HSE06@PBE gives trigonal ordered WS₁.₅Se₀.₅ (space group P3m1, trigonal) a computed widest DOS gap near the Fermi level E_F of 1.316 eV and a computed energy gap between occupied and unoccupied states of 1.316 eV. DFT-PBEsol predicts that orthorhombic Ga₃PAs₂(1 0 0) (space group Imm2, orthorhombic) (5.9 Å film) has an ionization potential (IP) of 5.13 eV. DFT-PBEsol gives the neutral arsenic vacancy in rock-salt ScAs (space group Fm3̄m, cubic) (32-atom cell, As-rich) a defect formation energy of 3.07 eV. DFT-PBEsol gives rhombohedral ordered Mg₀.₂Cd₀.₄Zn₀.₄Te(112̄0) (space group R3m, rhombohedral) (4.5 Å film) an E_surf of 0.25 J m⁻². DFT-PBE gives a neutral phosphorus-on-niobium antisite defect (site 1 of 3) in monoclinic ordered Ta₀.₂₅Nb₀.₇₅As₀.₂₅P₀.₇₅ (space group Cm, monoclinic) (24-atom cell) a N(E) within ~0.4 eV of E_F of 0.394 states/eV per atom. DFT-PBEsol gives the (010) surface of Hg3ZnSe2Te2 (space group Cm) (8.7 Å film) an E_vac − E_CBM of 4.38 eV. DFT-PBEsol gives a neutral native gallium interstitial in trigonal GaBBi₂ (space group P3m1, trigonal) (36-atom cell) a N(E) within ~0.4 eV of E_F of 0.287 states/eV per atom. DFT-PBEsol gives a nanosheet of monoclinic NiCoO₄ (space group P2/m, monoclinic) (1 layer) a total magnetic moment per atom of 0.16 μB/atom. RPBE predicts that the (11-20) surface of In5NP2As2 (space group R3m) (6.2 Å film) has an ionization potential (IP) of 4.69 eV. hybrid DFT (HSE06) gives a nanosheet of monoclinic BiSb₃Te₆ (space group Pm, monoclinic) (2 layers) an ionization potential (IP) of 4.88 eV. DFT-PBE predicts that oxygen at the nitrogen position in tetragonal Ge₂SiN₄ (space group I4̄2d, tetragonal) (1 in 16) has a net spin magnetisation per cell of 0.925 Bohr magnetons and a largest local magnetic moment (spin contribution) of 0.294 Bohr magnetons. RPBE predicts that mercury at the gold position in L12 Cu₃Au (space group Pm3̄m, cubic) (1 in 8) has a N(E) within ~0.4 eV of E_F of 0.304 states/eV per atom. DFT-PBE predicts that trigonal Al₂MoTi₃N₂ (space group P3m1, trigonal) has a lattice parameter along the a axis of 2.998 Å and a lattice constant c of 13.58 Å. r2SCAN+D3(BJ) gives a neutral selenium-on-molybdenum antisite defect (site 1 of 4) in monoclinic ordered MoSe₀.₇₅S₁.₂₅ (space group Cm, monoclinic) (24-atom cell) a mean radial shift ⟨Δr⟩ of the defect's first neighbours (negative if inward) of 0.092 Å and a largest host-atom relaxation distance of 0.200 Å. DFT-PBEsol predicts that trigonal HgCd₂SeTe₂(112̄0) (space group P3m1, trigonal) (9.0 Å film) has a computed lowest direct band-gap energy E_dir of 1.042 eV. DFT (r2SCAN) predicts that CoAuIn2 (space group Cmmm) has a N(E) within ~0.4 eV of E_F of 0.402 states/eV per atom and a DOS spin polarization near E_F of -27.94 %. PET-OMat-S+D3(BJ) (machine-learned potential) gives rhombohedral ordered ZnS₀.₄Te₀.₆ (space group R3m, rhombohedral) a heat of formation of -0.51 eV atom⁻¹. DFT (LDA) predicts that monoclinic TeSe (space group P2, monoclinic) (remark: doubtful) has a ΔE_mix vs. P3121 Te and P3121 Se of 8.677 meV atom⁻¹. optB88-vdW predicts that rock-salt ZrN (space group Fm-3m) (remark: doubtful: it includes the strain energy of another functional's geometry) has a heat of formation of -1.99 eV atom⁻¹. As measured, it has a formation enthalpy of -367.8 kJ/mol (powder, combustion calorimetry). DFT-PBE gives tetragonal Al₂CuRh (space group P4/mmm, tetragonal) a lattice parameter along the a axis of 2.994 Å and a lattice constant c of 6.011 Å. DFT (LDA) gives tin at the silicon position (site 5 of 7) in rhombohedral Ni₃CoMoSi₇ (space group R3m, rhombohedral) (1 in 21) (remark: doubtful: it includes the strain energy of another functional's geometry) a substitutional energy of 1.36 eV. DFT (LDA) gives a sheet of 4H-CdI2 (space group P63mc) (1 layer) a harmonic average of the effective mass of holes over crystal directions of 0.622 mₑ. DFT-PBEsol predicts that trigonal PtSeTe(112̄0) (space group P3m1, trigonal) (5.9 Å film) has an E_surf of 0.86 J m⁻². SevenNet-0+D3(BJ) (machine-learned potential) gives a neutral indium-on-arsenic antisite defect (site 4 of 5) in monoclinic In₆PAs₅ (space group Cm, monoclinic) (36-atom cell, from the pure elements) a defect formation energy of 1.33 eV. DFT (r2SCAN) gives MgO(1 1 0) (8.8 Å film) an E_surf of 2.51 J m⁻². As measured, MgO (Fm-3m) has a mean surface energy of 1 J/m² (298 K, in vacuum). DFT (LDA) gives MgSiO3 (space group C2/m) (remark: doubtful) a harmonic average of the effective mass of holes over crystal directions of 7.482 mₑ. DFT-PBE gives Pb substituting for Na in P2-NaCoO2 (space group P63/mmc) (12.5% Pb) a lattice parameter along the a axis of 2.965 Å, a lattice constant c of 10.62 Å, an average nearest-neighbor distance at the 6-coordinate dopant site of 2.455 Å and a relative change in mean atomic volume of 4.207 %. PBEsol+D3 predicts that monoclinic AlGaS₃(1 0 0) (space group C2/m, monoclinic) (22.7 Å film) (remark: doubtful: it includes the strain energy of another functional's geometry) has an E_surf of 0.42 J m⁻². DFT (r2SCAN) predicts that S substituting for Cl in BaPCl (space group Cc) (under -3% of biaxial strain in the (001) plane (on the ordered crystal's own axes), 25% S) (remark: doubtful: the moment doesn't fit the electron count, so bands are partly filled on this k-mesh) has a computed energy gap between occupied and unoccupied states of 0.000 eV. DFT (r2SCAN) gives CoAl5 (space group P2/m) a N(E) within ~0.4 eV of E_F of 0.374 states/eV per atom. DFT-PBE predicts that the (110) surface of MgGeP2 (space group I-42d) (6.2 Å film) has an ionization potential (IP) of 5.29 eV. HSE06@PBE gives a nanosheet of rhombohedral GaTe (space group R3m, rhombohedral) (1 layer) an ionization potential (IP) of 5.66 eV. In the lab, GaTe (C2/m) shows an ionisation energy of 4.95 eV.